Calculated properties

* fluorite-type PtSn2 [Fm-3m]: DFT-r2SCAN lattice constant a 6.481 Å; vs experiment: a = 6.433 Å (diffraction)